First-principles data

Crystal, Space group, Functional, Result, measured
Cu1 P2 Zr6, P-62m, TM, formation energy from the elements -0.8 eV per atom, -
C23H11F5O2S2, P-1, rVV10, atomic volume 11 Å³ per atom, "volume 11.21 Å³/atom (293 K, diffraction)"
Zr3NbCN3, Amm2, r2SCAN, unit-cell parameter a 3.234 angstrom; cell length b 6.466 angstrom; unit cell dimension c 9.142 angstrom; mass density 7.307 g cm⁻³; avg. NN distance rNN 2.249 angstrom, -
ordered Ga0.8Al0.2Sb, Cm, r2SCAN, atomic volume 29 Å³ per atom, -